Calculated properties

- W3MoS5Se3 (P3m1, no. 156): r2SCAN+D3(BJ) lattice constant a 3.216 Å, lattice constant c 25.30 Å, density 7.658 g/cm³, mean distance to the nearest neighbour 2.437 Å, shortest distance from Mo to its first shell of neighbours 2.411 Å, longest distance from Mo to its first shell of neighbours 2.412 Å
- Al2S2ClBr (Cm), -1.2% biaxial strain in the (010) plane: HSE06+D3 lattice constant a 13.96 Å, lattice constant b 3.679 Å, lattice constant c 6.656 Å, density 2.481 g/cm³, mean distance to the nearest neighbour 2.206 Å, shortest distance from Br to its first shell of neighbours 2.242 Å
- molybdic oxide-II (P21/m, no. 11), +1.5% biaxial strain in the (001) plane: r2SCAN+rVV10 lattice constant a 3.964 Å, lattice constant b 3.731 Å, lattice constant c 6.946 Å, density 4.795 g/cm³, mean distance to the nearest neighbour 1.759 Å, shortest distance from O to its first shell of neighbours 1.671 Å; vs lab value: MoO3 (P21/m): a = 3.954, b = 3.687, c = 7.095 Å (on the paper's own axes); unstrained MoO3 (Pnma): density = 4.7 g/cm³ (298 K)
- In2SeCl4 (I4/mmm, no. 139): DFT-HSE06 lattice constant a 7.311 Å, lattice constant c 8.536 Å, density 3.279 g/cm³, mean distance to the nearest neighbour 2.705 Å, mean distance from Cl to its nearest neighbour 2.445 Å
- SiGe3O8 (P-4, no. 81): DFT-HSE06 lattice constant a 5.059 Å, lattice constant c 7.559 Å, density 3.210 g/cm³, mean distance to the nearest neighbour 1.688 Å, shortest distance from Si to its first shell of neighbours 1.622 Å, longest distance from Si to its first shell of neighbours 1.622 Å
- tungsten hemiboride (I4/mcm, no. 140): DFT-r2SCAN lattice constant a 5.553 Å, lattice constant c 4.772 Å, density 17.08 g/cm³, mean distance to the nearest neighbour 2.382 Å, mean distance from B to its 10 nearest neighbours 2.383 Å; vs lab value: a = 5.564, c = 4.74 Å (γ, tetragonal), density = 17.09 g/cm³ (tetragonal, theoretical density)
- MgScMoO4 (Imma): DFT-r2SCAN lattice constant a 5.616 Å, lattice constant b 6.385 Å, lattice constant c 8.888 Å, density 4.777 g/cm³, mean distance to the nearest neighbour 1.993 Å, mean distance from Mo to its 6 nearest neighbours 2.112 Å
- Sr3Sc2O6 (I4/mmm): DFT-r2SCAN lattice constant a 4.057 Å, lattice constant c 20.07 Å, density 4.513 g/cm³, mean distance to the nearest neighbour 2.137 Å
- BaIn2Ga2 (I4/mmm, no. 139), +3.6% biaxial strain in the (110) plane: DFT-r2SCAN lattice constant a 4.827 Å, lattice constant c 11.71 Å, density 6.176 g/cm³, mean distance to the nearest neighbour 2.928 Å, shortest distance from Ba to its first shell of neighbours 3.569 Å, longest distance from Ba to its first shell of neighbours 3.793 Å
- Mg2HfTiO6 (R3, no. 146), +0.75% uniaxial strain along [0001]: DFT-r2SCAN lattice constant a 5.156 Å, lattice constant c 14.06 Å, density 5.706 g/cm³, mean distance to the nearest neighbour 1.964 Å, shortest distance from Hf to its first shell of neighbours 1.997 Å, longest distance from Hf to its first shell of neighbours 2.198 Å
- CaAlGa3O7 (P1, no. 1), +1% uniaxial strain along [010]: DFT-HSE06 lattice constant a 5.572 Å, lattice constant b 8.022 Å, lattice constant c 7.930 Å, density 4.028 g/cm³, mean distance to the nearest neighbour 1.836 Å, shortest distance from O to its first shell of neighbours 1.729 Å
- Sc6NiRu2Ir3 (C2/m), +2% uniaxial strain along [010]: DFT-r2SCAN lattice constant a 8.968 Å, lattice constant b 6.547 Å, lattice constant c 7.095 Å, density 9.313 g/cm³, mean distance to the nearest neighbour 2.769 Å, shortest distance from Ir to its first shell of neighbours 2.768 Å
- BaZrSb2O8 (P-3m1, no. 164): DFT-r2SCAN lattice constant a 5.816 Å, lattice constant c 7.377 Å, density 4.611 g/cm³, mean distance to the nearest neighbour 1.963 Å
- BaSr3Mg2As4 (Cm, no. 8): DFT-r2SCAN lattice constant a 16.71 Å, lattice constant b 4.468 Å, lattice constant c 8.010 Å, density 4.156 g/cm³, mean distance to the nearest neighbour 2.869 Å, β of the conventional cell 90.72 °
- Be2SbN3 (Cmc21), at 10 GPa: DFT-r2SCAN lattice constant a 8.928 Å, lattice constant b 5.108 Å, lattice constant c 4.834 Å, density 5.478 g/cm³, mean distance to the nearest neighbour 1.765 Å, mean distance from the Sb site to its 4 nearest neighbours 1.978 Å
- Mg3ZnSe4 (Amm2, no. 38), +1% biaxial strain in the (010) plane: DFT-r2SCAN lattice constant a 4.243 Å, lattice constant b 10.03 Å, lattice constant c 10.06 Å, density 3.523 g/cm³, mean distance to the nearest neighbour 2.524 Å, shortest distance from Se to its first shell of neighbours 2.497 Å
- Cu4ZnSn (F-43m): DFT-r2SCAN lattice constant a 6.911 Å, density 8.818 g/cm³, mean distance to the nearest neighbour 2.578 Å
- caesium hexafluoroarsenate (R-3m, no. 166): DFT-PBEsol (remark: doubtful) lattice constant a 5.709 Å
- SrZnO2 (Pnma), at 8 GPa: DFT-HSE06 lattice constant a 5.674 Å, lattice constant b 3.277 Å, lattice constant c 11.02 Å, density 6.000 g/cm³, mean distance to the nearest neighbour 2.078 Å; vs lab value: SrZnO2 (Pnma): a = 5.84, b = 3.35, c = 11.37 Å (diffraction, on the paper's own axes)
- dimagnesium silicate (P-3m1, no. 164): DFT-r2SCAN lattice constant a 5.939 Å, lattice constant c 4.777 Å, density 3.202 g/cm³, mean distance to the nearest neighbour 1.768 Å; vs lab value: Mg2SiO4 (forsterite, Pnma): density = 3.214 g/cm³ (298 K, theoretical, from X-ray diffraction)
- wurtzite beryllia (P63mc, no. 186), -1.5% uniaxial strain along [0001]: DFT-r2SCAN lattice constant a 2.701 Å, lattice constant c 4.310 Å, density 3.051 g/cm³, mean distance to the nearest neighbour 1.636 Å, shortest distance from O to its first shell of neighbours 1.636 Å, longest distance from O to its first shell of neighbours 1.643 Å; vs lab value: unstrained BeO (P63mc): density = 2.9 g/cm³ (293 K); unstrained BeO (wurtzite, P63mc): a = 2.698, c = 4.376 Å
- Sc3ZrCu2 (P4/mmm), +1.2% biaxial strain in the (001) plane: DFT-r2SCAN lattice constant a 3.264 Å, lattice constant c 10.96 Å, density 5.020 g/cm³, mean distance to the nearest neighbour 2.884 Å, shortest distance from Cu to its first shell of neighbours 2.813 Å, longest distance from Cu to its first shell of neighbours 2.820 Å
- NaO3 (P21), at 20 GPa: DFT-r2SCAN (remark: doubtful: the cell's symmetry or starting geometry may have kept it from a lower structure) lattice constant a 4.061 Å, lattice constant b 3.185 Å, lattice constant c 5.889 Å, density 3.247 g/cm³, change in volume -30.08 %
- CaMgTl2BrCl5 (P1, no. 1), at 1 GPa: DFT-PBEsol lattice constant a 6.952 Å, lattice constant b 6.953 Å, lattice constant c 7.248 Å, density 4.690 g/cm³, mean distance to the nearest neighbour 2.645 Å, shortest distance from Ca to its first shell of neighbours 2.649 Å
- chalcopyrite zinc tin nitride (I-42d, no. 122), +0.5% biaxial strain in the (001) plane: DFT-HSE06 lattice constant a 4.773 Å, lattice constant c 9.502 Å, density 6.509 g/cm³, mean distance to the nearest neighbour 2.062 Å, shortest distance from N to its first shell of neighbours 2.061 Å, longest distance from N to its first shell of neighbours 2.066 Å
- MgZn2F6 (P-31m, no. 162), at 12 GPa: DFT-r2SCAN lattice constant a 4.989 Å, lattice constant c 4.216 Å, density 4.918 g/cm³, mean distance to the nearest neighbour 1.952 Å, shortest distance from F to its first shell of neighbours 1.943 Å, longest distance from F to its first shell of neighbours 1.984 Å
- V2WSi2 (P4/mbm, no. 127): DFT-r2SCAN lattice constant a 6.443 Å, lattice constant c 3.220 Å, density 8.496 g/cm³, mean distance to the nearest neighbour 2.432 Å
- GaAl3As3Sb (P3m1, no. 156): DFT-HSE06 lattice constant a 4.093 Å, lattice constant c 13.50 Å, density 4.217 g/cm³, mean distance to the nearest neighbour 2.488 Å, shortest distance from Sb to its first shell of neighbours 2.584 Å, longest distance from Sb to its first shell of neighbours 2.662 Å
- strontium titanium oxide (R-3, no. 148): DFT-r2SCAN lattice constant a 5.378 Å, lattice constant c 15.84 Å, density 4.608 g/cm³, mean distance to the nearest neighbour 1.999 Å, shortest distance from Ti to its first shell of neighbours 1.893 Å, longest distance from Ti to its first shell of neighbours 2.088 Å; vs lab value: SrTiO3 (Pm-3m): density = 5.11 g/cm³ (theoretical full density)
- ScPdCuGe2 (I-4m2, no. 119), -2.4% biaxial strain in the (001) plane: DFT-r2SCAN lattice constant a 3.841 Å, lattice constant c 10.85 Å, density 7.474 g/cm³, mean distance to the nearest neighbour 2.521 Å, shortest distance from Ge to its first shell of neighbours 2.368 Å, longest distance from Ge to its first shell of neighbours 2.454 Å
- InGaAs2 (P3m1, no. 156): DFT-r2SCAN lattice constant a 4.151 Å, lattice constant c 6.863 Å, density 5.421 g/cm³, mean distance to the nearest neighbour 2.506 Å, shortest distance from Ga to another atom 2.458 Å
- AgInC4N4 (P-43m, no. 215), at 3 GPa: DFT-r2SCAN lattice constant a 6.232 Å, density 2.242 g/cm³, mean distance to the nearest neighbour 1.344 Å, shortest distance from Ag to its first shell of neighbours 2.141 Å, longest distance from Ag to its first shell of neighbours 2.141 Å, change in volume -7.761 %